First-principles data

Within DFT-HSE06, Li4SrAs2 in R-3m is found to have a calculated E_gap of 1.5 eV.

GdPaPt2 in P2_1/m was studied in DFT-r2SCAN, where its maximum magnetic moment on an individual atom equals 7.08 μB, its J_s equals 0.00 T, its unsigned degree of spin polarisation at E_F equals 0.0 % and its FM stabilisation energy against the most favourable competing order equals -6 meV per magnetic atom.

Within r²SCAN+U, Na3NiF6 in P2_1/m is found to have a calculated minimum direct energy gap of 1.82 eV.

Within DFT-PBE, Bi2NiMnO6 in I4/m is found to have a volume per atom of 12 A^3/atom.

Within r²SCAN+rVV10, ClF3 in P1 is found to have a theoretical density of 2.50 g/cm3, a formation energy with respect to competing phases of 40 meV atom⁻¹ and a cohesive energy of 1.69 eV per atom. Experimentally, ClF3 (solid, Pnma) has a density of 2.53 g/cm³ (153 K).

Within DFT-HSE06, NaVWO6 in P-1 is found to have a calculated minimum direct energy gap of 4.54 eV.

Within DFT-r2SCAN, Ga3P4H3 in Cm is found to have a theoretical density of 3.28 g/cm3 and a cohesive energy of 3.17 eV per atom.

Within r²SCAN+rVV10, K3VCl5 in P6_3/mcm is found to have a maximum magnetic moment on an individual atom of 2.48 μB, a J_s of 0.00 T and a FM stabilisation energy against the most favourable competing order of -35 meV per magnetic atom.

Within DFT-PBE, Cu3TaSe2S2 in P-4m2 is found to have a theoretical density of 5.49 g/cm3, a formation energy with respect to competing phases of -1 meV atom⁻¹ and a cohesive energy of 4.33 eV per atom.

MoN in P6_3/mmc was studied in DFT-PBEsol, where its E_form equals 0.0 eV per atom. As measured, MoN (phase not stated) has a formation enthalpy of -70 kJ/mol.

LiGaO2 in I-42d was studied in DFT-r2SCAN, where its magnetic moment equals 0.0 Bohr magnetons per atom.

Ac2Ti3Si2O13 in Cm was studied in DFT-HSE06, where its calculated minimum direct energy gap equals 4.71 eV.

SrCoCl4 in I41/a was studied in r²SCAN+U+rVV10, where its maximum magnetic moment on an individual atom equals 2.62 μB, its J_s equals 0.00 T and its FM stabilisation energy against the most favourable competing order equals -2 meV per magnetic atom.

Mo3C in R-3c was studied in DFT-r2SCAN, where its E_form equals 0.0 eV per atom.

HgSO4 in C2 was studied in r²SCANh, where its calculated E_gap equals 3.5 eV. In the lab, HgSO4 (Pmn21) shows a band gap of 4.13 eV (298 K, UV-Vis-NIR transmittance).

CuReO4 in C2/c was studied in r²SCAN+rVV10, where its exfoliation energy per unit area equals 27.3 meV Å⁻².